Simulation summary

Experimentally, TiCu2Rb2S4 (P42/mcm) has a = 5.605, c = 13.154 Å (153 K, X-ray diffraction).
Q: What does r2SCAN0 give for tetragonal TiCu2Rb2S4 (space group P42/mcm, No. 132)?
A: The lattice constant a is 5.620 Å and the lattice constant c is 13.236 Å.

Q: What does r²SCAN give for Na3Li(SO4)2·6H2O (space group R3c)?
A: The volume is 9.5 Å³ per atom.

Experiment gives Fe2B (I4/mcm) a = 5.11, c = 4.249 Å (CuAl2 type).
Task: estimate the r²SCAN result for CuAl2-type Fe2B.
Answer: lattice constant a 5.090 Å and lattice constant c 4.238 Å

Task: estimate the HSEsol result for L21 SnMnRh2.
Answer: energy of formation -0.83 eV per atom

In experiments on Li2SO4·H2O (P21), a = 5.455, b = 4.869, c = 8.176 Å (diffraction, on the paper's own axes).
Q: What does PBE0 give for monoclinic Li2SO4·H2O (space group P21, No. 4)?
A: The lattice constant a is 5.498 Å, the lattice constant b is 4.864 Å, the lattice constant c is 8.200 Å and the cell angle β is 107.35 degrees.

Experimentally, Y2S3 (P21/m) has a band gap of 2.58 eV (monoclinic).
Task: estimate the r2SCAN0 result for delta-Y2S3 (space group P21/m).
Answer: computed least direct gap 3.33 eV

Experiment gives TlI (Cmcm) a band gap of 2.79 eV.
Q: What does PBE0 give for CsCl-type TlI (space group Pm-3m, No. 221)?
A: The computed least direct gap is 3.26 eV.

As measured, AlCaSiN3 (alloy, Cmc21) has a band gap of 5.0 eV.
Task: estimate the QSGW result for monoclinic AlCaSiN3 (space group Cc, No. 9) (with r2SCAN cell and atomic positions).
Answer: computed band gap 6.52 eV